Simulation summary

| Crystal | Symmetry | Method | Result | experiment |
|---|---|---|---|---|
| Chevrel-phase NaMo6Se8 | - | r²SCAN | mean atomic volume 21.4 Å3/atom | volume = 20.66 Å³/atom (300 K, diffraction) |
| Ag2CdTiS4 | I-42m | r²SCAN shifted to the HSE06 gap | refractive index n (λ → ∞) 2.58; high-frequency dielectric constant 6.65; real refractive index (589 nm) 2.90; optical anisotropy Δn in the long-wavelength limit 0.085; birefringence at 589 nm 0.133; photon energy hν at the 1 per micron onset of direct absorption 2.46 eV | - |